crystal	symmetry	lab value	functional	volume per atom [Å3/atom]
triclinic RuSb2Te	P-1, #2	-	r2SCAN	25.4
triclinic Ca3O12Sm2Tc3	P-1, #2	-	HSE06	12.4
trigonal F6Fe2Li	P321, #150	F6Fe2Li (P42nm): volume 11.34 Å³/atom (diffraction)	r2SCAN+U	11.4
CaTa2O6	Pmmn	CaTa2O6 (Pnma): volume 12.41 Å³/atom (diffraction)	r2SCAN	11.6
monoclinic (C4H6N2)Br2	C2/m, #12	-	r2SCAN+D4	12.0
monoclinic Na3Ni10O20	P2/m, #10	-	r2SCAN+rVV10	11.3
Pb2BrCl3	Pmc21	-	r2SCAN+rVV10	29.9
tetragonal AgKTe	P4/nmm, #129	-	r2SCAN	30.6